Computed values

Crystal, Space group, System, Method, Remark, Result, experimental value
triclinic NbSbO₄, "P1̄, triclinic", -, r2SCAN, -, formation energy -2.27 eV per atom, -
triclinic Ag₇Cd₄NiGe₄S₁₆, "P1, triclinic", -, r2SCANh, -, net magnetic moment 0.03 μB per atom, -
monoclinic MgAl₆O₁₀, "Cm, monoclinic", Fe at an interstitial site (Feᵢ), r2SCAN, may include the filling of a band, binding energy of one added Fe atom -5.49 eV, -
PbCeN, P4/nmm, -, r2SCAN, -, bulk modulus 61 GPa, -
monoclinic HfSi₂O₆, "C2/c, monoclinic", -, r2SCAN, -, elongation of the equilibrium shape 1.23; flatness of the equilibrium shape 1.02; share of the equilibrium shape on its main form of face 44 %; mean surface energy of the equilibrium shape 1.056 J/m²; formation energy of a 5 nm particle -3.141 eV per atom; sphericity of the equilibrium shape 0.86, -
monoclinic La₂ZnRhO₆, "P2₁/c, monoclinic", "neutral O-site vacancy (VO), O-rich growth conditions", r2SCAN, -, formation energy 2.93 eV, -
monoclinic Er₂MoO₆, "C2/c, monoclinic", -, HSE06, -, formation energy -3.04 eV per atom, -
monoclinic zirconium dioxide, "P2₁/c, monoclinic", spin-paired calculation, r2SCAN0, -, volume 11.6 Å³ per atom, ZrO2 (P21/c): volume 11.88 Å³/atom (diffraction)
(111̄)-oriented monoclinic rubidium lithium molybdate surface, "Cc, monoclinic", -, r2SCAN+rVV10, -, surface energy 0.43 J/m², -
(201̄)-oriented monoclinic Cs₄Cu₃F₁₀ surface, "C2/m, monoclinic", -, r2SCAN+U+rVV10, -, surface energy 0.28 J/m², -
monoclinic Ag₂CdSiTe₂Se₂, "C2, monoclinic", -, HSE06, -, theoretical band gap 1.57 eV, -
monoclinic Hg₂ZnSe₃, "Cc, monoclinic", -, r2SCANh, -, theoretical band gap 0.54 eV, -
tetragonal V₇Sn, "I4/mmm, tetragonal", -, PBEsol, -, theoretical band gap 0.00 eV, -
La8Ir24ZnGa15, Cmm2, (111) surface, r2SCAN, -, surface energy 1.72 J/m², -
trigonal InSn₂Te₃, "P3̄m1, trigonal", -, r2SCAN+rVV10, -, shear modulus 21 GPa; Young's modulus 55 GPa, -
EuOBr, P4/nmm, -, r2SCAN+rVV10, the magnetic order is undecided, net magnetic moment 2.00 μB per atom, -
triclinic Cu₇Mn₁₁O₂₄, "P1, triclinic", -, r2SCAN+U, -, volume 10.4 Å³ per atom, -
rhombohedral barium hexafluorostannate, "R3̄, rhombohedral", -, r2SCAN, -, net magnetic moment 0.00 μB per atom, -
triclinic Bi₁₅AlZr₈O₄₀, "P1, triclinic", -, r2SCANh, -, volume 13.3 Å³ per atom, -
rhombohedral Ca₄HgSe₅, "R3m, rhombohedral", -, r2SCAN+rVV10, -, formation energy -1.62 eV per atom, -
Ag2HgSiTeS3, Cm, (010) surface, r2SCAN+rVV10, -, surface energy 0.46 J/m², -
rhombohedral Ra₃Sc₄O₉, "R3̄m, rhombohedral", -, r2SCAN, -, formation energy -3.44 eV per atom, -
rhombohedral BaNi₂(AsO₄)₂, "R3̄, rhombohedral", -, r2SCAN+U+rVV10, -, formation energy -1.84 eV per atom, -
orthorhombic CdFe₂O(PO₄)₂, "Pnma, orthorhombic", -, r2SCAN+U, -, shear modulus 49 GPa; Young's modulus 125 GPa, -
orthorhombic CaLaPt₂, "Amm2, orthorhombic", -, "a learned potential, on slabs that it relaxed and DFT didn't", -, "mean surface energy of the equilibrium shape, from slabs that a learned potential relaxed and DFT didn't 1.067 J/m²; share of the equilibrium shape on its main form of face, from slabs that a learned potential relaxed and DFT didn't 56 %; flatness of the equilibrium shape, from slabs that a learned potential relaxed and DFT didn't 1.06; elongation of the equilibrium shape, from slabs that a learned potential relaxed and DFT didn't 1.06; sphericity of the equilibrium shape, from slabs that a learned potential relaxed and DFT didn't 0.90", -
SrRh2Ga2, Fddd, -, "r2SCAN, for its lowest face", -, surface energy 1.09 J/m²; work function 3.15 eV, -
rhombohedral AgP₃Se₆, "R3, rhombohedral", -, r2SCAN+D4, -, net magnetic moment 0.00 μB per atom, -
trigonal LiEuCu₂P₂, "P3̄m1, trigonal", -, r2SCAN, -, share of the equilibrium shape on {0001} 16.6 %, -
(100)-oriented pyrite-type zinc diselenide surface, "Pa3̄, cubic", -, r2SCAN+rVV10, -, ionization potential 5.18 eV, -
orthorhombic perovskite sodium tantalate, "Pnma, orthorhombic", -, "r2SCAN for the defects, against the other code's G0W0 band edges", -, n-type doping limit below G0W0's conduction-band bottom -0.49 eV, -
PtIrTe3, R-3m, (0001) surface, r2SCAN+rVV10, -, surface energy 0.37 J/m², -
hafnium indium carbide MAX phase, -, "neutral C-site vacancy (VC), C-rich growth conditions", r2SCAN, -, formation energy 3.89 eV, -